compound	symmetry	case	method	remark	result	experiment
ZnNi$_3$O$_4$	Pm$\bar{3}$n	-	GGA-PBE	-	E$_f$ -0.9 eV atom⁻¹	-
SnIn$_2$AgAu$_4$	Pmm2	-2.25% strain along [100], no Poisson relaxation	r²SCAN	-	electronic DOS in a window of about ±0.2 eV centered on the Fermi energy 0.313 states/eV per atom; strain energy E$_s$ 3.016 meV atom⁻¹; uniaxial stress (tension positive) -1.990 GPa	-
PI3	R-3	-1.5% uniaxial strain along [1-100]	LDA	doubtful: this method may have relaxed the cell to another structure than the given one	volume per atom 33 Å³/atom	-
GeBiSbSe$_4$	-	freestanding sheet	HSE06@PBE	-	E$_{vac}$ − E$_{CBM}$ 4.6 eV	-
β-FeB	-	+2.25% [010] uniaxial strain	GGA-PBE	-	net spin moment 0.6 μ_B/atom	unstrained FeB (FeB type, Pnma): saturation moment per atom 0.56 μB (bulk magnetic measurements)
Pb3SeO6	Cmcm	at 3 GPa	rVV10	-	volume per atom 18 Å³/atom	-
Mg2ZnO3	P-3m1	+0.8% uniaxial strain along [1-100]	GGA-PBE	-	average electron effective mass 0.30 m_0	-
GaLaO$_3$	I4/mcm	-	GGA-PBE	-	E$_f$ -2.6 eV atom⁻¹	-
GaInO$_3$	Cm	+1.5% strain along [010], no Poisson relaxation	PET-OMat-S (machine-learned potential)	-	strain energy E$_s$ 1.959 meV atom⁻¹; uniaxial stress (tension positive) 3.222 GPa	-
Al$_2$NP	R3m	+1% [1$\bar{1}$00] uniaxial strain	PBE0	doubtful: the step to a band edge, which was taken from another method's bands, may not hold here	calculated bandgap energy 0.0 eV	-
CaSO$_4$	Pmn2$_1$	-	PW91	doubtful: it includes the strain energy of another functional's geometry	E$_f$ -2.3 eV atom⁻¹	CaSO4 (orthorhombic, Cmcm): formation enthalpy -1434.1 kJ/mol (298 K)
GeTe	Ibam	-	LDA	doubtful: it includes the strain energy of another functional's geometry	relative energy (rocksalt phase = 0) 176.5 meV atom⁻¹	-
α-Si3N4	P31c	-1% biaxial strain in the (0001) plane	GFN1-xTB (tight binding)	-	volume per atom 11 Å³/atom	unstrained Si3N4 (P31c): volume 10.49 Å³/atom (diffraction)
NiSiN2	P3m1	+3% shear strain between [11-20] and [0001]	GGA-PBEsol	-	DOS at E$_F$ 0.605 states/eV per atom; average Fermi velocity 2.541 10⁵ m/s; strain energy E$_s$ 1.697 meV atom⁻¹; τ 1.841 GPa	-
Pb$_3$CuZr$_5$	P6$_3$/mcm	-	EAM (force field)	doubtful: it relaxed to a cell whose proportions differ from the given one's by over 8%; without LO-TO splitting	maximum zone-center phonon frequency (no LO-TO splitting) 229 cm^-1	-
In2AlN2As	P3m1	-	LDA	-	volume per atom 17 Å³/atom	-